Calculated properties

intermetallic Nb3Rh (Fm-3m, #225) was studied in MS2, where its ΔE_f equals -0.2 eV/atom. Within HSE06, ZrRhPtAu (Pmmm) is found to have a bulk modulus B_0 of 217 GPa. AuIn5S4Se4 (P-42m) was studied in PET-OMat-S (machine-learned potential), where its elastic constant C44 equals 13.66 GPa, its ν (Hill average) equals 0.289, its longitudinal sound velocity v_l (polycrystalline) equals 2.906 km s⁻¹, its polycrystalline transverse sound velocity equals 1.583 km s⁻¹ and its Debye temperature from elastic constants equals 172.2 K. Within LDA, intermetallic Zr4AuIn (P2/m, #10) is found to have a density of states N(E) averaged over approximately E_F ± 0.4 eV of 0.965 states/eV per atom. calcium dihydride (P42/mnm, #136) was studied in PET-OMAD-S (machine-learned potential), where its average volume per atom equals 15 Å^3/atom. When CaH2 (Pnma) is measured, the volume is 12.25 Å³/atom (150 K, diffraction). LaYRhPd (Amm2) was studied in r²SCAN, where its volumetric mass density equals 7.882 g cm⁻³, its avg. NN distance r_NN equals 2.834 Å, its cell parameter a equals 4.532 Å, its b lattice parameter equals 3.838 Å, its c lattice constant equals 10.59 Å and its ⟨d_NN⟩ (Pd site, 9-fold coordination) equals 3.007 Å. rutile VO2 (P42/mnm) was studied in GGA-PBEsol, where its volumetric mass density equals 4.768 g cm⁻³, its avg. NN distance r_NN equals 1.905 Å, its cell parameter a equals 4.538 Å, its c lattice constant equals 2.805 Å and its ⟨d_NN⟩ (V site, 6-fold coordination) equals 1.910 Å. Experimentally, it has a density of 4.65 g/cm³ (tetragonal, theoretical density) and a = 4.555, c = 2.851 Å (rutile, metallic phase, above 340 K). Within MACE-MPA-0 (machine-learned potential), Sn3Ge8Pb (P3m1, #156) ((11-20)-plane biaxial strain: -2.25%) is found to have a lowest optical-branch frequency at the BZ center (negative for an imaginary mode) of 27.39 1/cm.